Calculated properties

We ran DFT (r2SCAN) on trigonal Mg3CdTa2O9 (P3c1) and found that its V/N is 11.2 Å³ per atom.

When orthorhombic Na3TcO2N2 (Fmm2) is calculated with r²SCAN+rVV10, the V/N is 15.7 Å³ per atom.

When orthorhombic LiMgGe (Pmmn) is calculated with DFT-PBEsol, the V/N is 17.2 Å³ per atom.

When triclinic CaHf(NH2)6 (P-1) is calculated with r²SCAN+rVV10, the V/N is 10.2 Å³ per atom.

We ran r²SCAN+rVV10 on Rb2MgCdSb2 (P-6m2) and found that its V/N is 36.6 Å³ per atom.

We ran DFT (r2SCAN) on Cd2PI (Pmc21) and found that its V/N is 31.9 Å³ per atom.

When monoclinic (NOF2)(BF4) (Cm) is calculated with optB86b-vdW, the V/N is 12.9 Å³ per atom.

When rhombohedral Hf4Sn2B2C (R-3m) is calculated with DFT (r2SCAN), the V/N is 15.8 Å³ per atom.

When Zr3PSBr3 (P3m1) is calculated with r²SCAN+rVV10, the V/N is 23.9 Å³ per atom.

When rhombohedral YBi(BO3)2 (R32) is calculated with DFT (r2SCAN), the V/N is 12.5 Å³ per atom.

When rhombohedral perovskite BiAlO3 is calculated with DFT (r2SCAN), the V/N is 11.1 Å³ per atom.

We ran DFT (r2SCAN) on tetragonal Li2PdSi2 (I41/amd) and found that its V/N is 14.5 Å³ per atom.

We ran r²SCAN+rVV10 on ThAs2 (P4/nmm) and found that its V/N is 23.9 Å³ per atom. In the lab, it shows a volume of 23.86 Å³/atom (diffraction).

When monoclinic Rb2SiTe3 (C2/m) is calculated with r²SCAN+rVV10, the V/N is 40.2 Å³ per atom.

We ran DFT (r2SCAN) on rhombohedral Al2BC (R-3m) and found that its V/N is 11.0 Å³ per atom.

When cubic GeO2 (Pa-3) is calculated with DFT (r2SCAN), the V/N is 8.6 Å³ per atom. Measurements on GeO2 (P42/mnm) find a volume of 9.26 Å³/atom (diffraction).

When monoclinic ordered Cs0.5Rb0.5PdTe2 (P2/c) is calculated with r²SCAN+rVV10, the V/N is 35.1 Å³ per atom.

When monoclinic Li2P2S6 (C2/m) is calculated with r²SCAN+D4, the V/N is 20.5 Å³ per atom. Measurements on Li2P2S6 (C2/m) find a volume of 20.67 Å³/atom (diffraction).

We ran DFT (r2SCAN) on cubic Li8SrPt (Fm-3m) and found that its V/N is 24.4 Å³ per atom.

We ran DFT (r2SCAN) on cubic IrAsSe (P213) and found that its V/N is 17.8 Å³ per atom.

We ran DFT-PBE on Ta2CS2 (R3m) and found that its V/N is 18.3 Å³ per atom.

When orthorhombic Li2In3 (Cmmm) is calculated with DFT (r2SCAN), the V/N is 21.3 Å³ per atom.

We ran DFT (r2SCAN) on orthorhombic NaAlF4 (Cmcm) and found that its V/N is 11.7 Å³ per atom. As measured, it has a volume of 11.84 Å³/atom (diffraction).

When trigonal ordered Rb0.5Li0.5CdBi (P-3m1) is calculated with DFT-PBEsol, the V/N is 30.3 Å³ per atom.